## NiTi<sub>2</sub>B<sub>2</sub> (space group P4/mbm), palladium replacing nickel, 1 out of 8
optB88-vdW results
remark: doubtful: it includes the strain energy of another functional's geometry
substitution energy: 0.20 eV

## wolframite-type nickel tungsten oxide
BEEF-vdW results
remark: not the ground state
largest spin moment on one atom: 1.577 μB
experimental value: ordered moment 2.25 μB (for Ni, by neutron diffraction, on a single crystal)

## SrBaSi (space group Pnma), (100)-oriented surface, 12.6 Å thick film
r2SCAN+SOC results
ionization potential: 1.80 eV

## ordered HfTa<sub>2</sub>Si<sub>1.5</sub>Ge<sub>0.5</sub> (space group Amm2)
DFT (PBEsol) results
energy of formation: -0.66 eV per atom

## Hf<sub>5</sub>Te<sub>4</sub> (space group I4/m), (101)-oriented surface, 10.5 Å thick film
r2SCAN meta-GGA results
mean distance to the nearest neighbour: 2.862 Å
distance between the film's outermost nuclei: 9.421 Å
shortest distance between two atoms: 2.805 Å

## Zn<sub>4</sub>Cd<sub>2</sub>S<sub>5</sub>Se (space group Pm), aluminum replacing cadmium (next to 3 S and 1 Se), 1 out of 4
HSE06 hybrid DFT results
computed widest gap near the Fermi level: 2.463 eV
computed gap between filled and empty levels: 0.000 eV

## SrZnCl4 (space group I41/a), (001) surface, 10.7 Å film
DFT (PBEsol) results
electron affinity: 3.07 eV

## GaTlO<sub>2</sub> (space group Ima2), neutral thallium monovacancy, relative to the pure elements, supercell of 32 atoms
r2SCAN+rVV10 results
defect formation energy: 1.98 eV